{"formula": "Fe2Ta2O6F", "sg": "Imma", "xc": "PBE+U", "largest local spin magnetic moment μ_spin [μB]": 3.790}
{"formula": "BAlAsSb", "sg": "Pmm2", "xc": "DFT (LDA)", "ΔH_f [eV/atom]": 0.15}
{"formula": "Al3YB2N6", "sg": "P3m1", "xc": "hybrid DFT (HSE06)", "calculated band gap [eV]": 0.00}
{"formula": "HgSn3", "sg": "P63/mmc", "xc": "DFT-PBEsol", "ΔH_f [eV/atom]": 0.01}
{"formula": "PdSeS", "sg": "Pca2_1", "case": "(001) plane strained biaxially by +1%", "xc": "DFT-PBE", "calculated band gap [eV]": 0.00, "experimental value": "unstrained PdSeS (PdS2 type): band gap = 0.65 eV"}
{"formula": "NbZrSc4Ba2O12", "sg": "Pm", "xc": "BLYP", "remark": "doubtful", "density of states N(E) averaged over approximately E_F ± 0.4 eV [states/eV per atom]": 0.139}
{"formula": "NbTaLi2O6", "sg": "R3", "case": "at 6 GPa", "xc": "PBE0", "calculated band gap [eV]": 5.84}
{"formula": "IrO2", "sg": "P42/mnm", "case": "at 8 GPa", "xc": "DFT-PBE", "density of states N(E) averaged over approximately E_F ± 0.2 eV [states/eV per atom]": 0.460}
{"formula": "Sn2Ag", "sg": "Fm-3m", "xc": "DFT-PBEsol", "crystallographic density D_x [g cm⁻³]": 7.698, "mean nearest-neighbour distance [angstrom]": 2.892, "lattice parameter a [angstrom]": 6.679, "mean distance between the silver site and the 8 closest atoms [angstrom]": 2.892}
{"formula": "BiAlSr2O6", "sg": "Fm-3m", "case": "at 3 GPa", "xc": "DFT-PBE", "calculated direct band gap [eV]": 0.596}
{"formula": "Cd2LiGe", "sg": "F-43m", "case": "at 4.5 GPa", "xc": "DFT-PBEsol", "density of states N(E) averaged over approximately E_F ± 0.2 eV [states/eV per atom]": 0.383, "Fermi-surface average of v_F [10⁵ m/s]": 9.391}
{"formula": "orthorhombic NiTiSi", "sg": "Pnma", "case": "ε_biax = +3% in the (001) plane, all other strains zero", "xc": "DFT-PBEsol", "mean nearest-neighbour distance [angstrom]": 2.422, "distance from silicon to the closest atom in its first coordination shell [angstrom]": 2.321, "longest Si–neighbour distance in the first coordination sphere [angstrom]": 2.675}
{"formula": "ZnMgO2", "sg": "Pmc2_1", "case": "uniaxial strain ε = +1.6% along [100]", "xc": "rigid-ion Morse (force field)", "remark": "without LO-TO splitting", "top zone-centre optical mode [cm^-1]": 637}
{"formula": "MgPb2Br6", "sg": "P-3m1", "xc": "PET-OMAD-S (machine-learned potential)", "atomic volume [Å3/atom]": 30.0}
{"formula": "Zr3HfO8", "sg": "Amm2", "case": "uniaxial strain ε = +1% along [100]", "xc": "HSE06@PBE", "calculated direct band gap [eV]": 6.224}
{"formula": "Ga3In5N8", "sg": "P-4", "case": "(001) plane strained biaxially by +0.5%", "xc": "PET-OMAD-S (machine-learned potential)", "strain energy E_s [meV atom⁻¹]": 0.330, "mean in-plane stress σ_∥ (positive = tensile) [GPa]": 0.774}
{"formula": "Mg2FeClBr5", "sg": "P3m1", "xc": "rVV10", "atomic volume [Å3/atom]": 25.5}
{"formula": "BiY3O4Se2", "sg": "Amm2", "case": "(010) plane strained biaxially by +0.5%", "xc": "DFT (LDA)", "remark": "doubtful: the k-points may have missed a band edge, or a crossing of bands", "harmonic average of the effective mass of holes over crystal directions [mₑ]": 0.692}
{"formula": "orthorhombic TaLaO4", "xc": "r2SCAN+rVV10", "remark": "doubtful", "harmonic average of the effective mass of holes over crystal directions [mₑ]": 2.708}
{"formula": "CuGeO2", "sg": "P4/nmm", "xc": "rVV10", "ΔH_f [eV/atom]": -0.87}
{"formula": "Al4As3Sb", "sg": "Cm", "xc": "BLYP", "harmonic average of the effective mass of holes over crystal directions [mₑ]": 0.235}
{"formula": "orthorhombic tridymite (SiO2)", "sg": "C222_1", "case": "uniaxial strain ε = -1.5% along [010]", "xc": "GLLB-SC", "electron band mass [mₑ]": 0.60, "experimental value": "SiO2 (amorphous): electron mass = 0.5 m_e (film, tunnelling effective mass, thermally grown thin oxide, Fowler-Nordheim tunnelling)"}
{"formula": "AlGaLi2Te4", "sg": "I-4", "xc": "DFT-PBE", "ΔH_f [eV/atom]": -0.68}
{"formula": "Zn3MgO4", "sg": "Cm", "case": "uniaxial strain ε = +0.5% along [001]", "xc": "HSE06@PBE", "calculated band gap [eV]": 3.12, "experimental value": "Mg0.25Zn0.75O (alloy, wurtzite, P63mc): band gap = 3.8 eV (film, 300 K, optical absorption)"}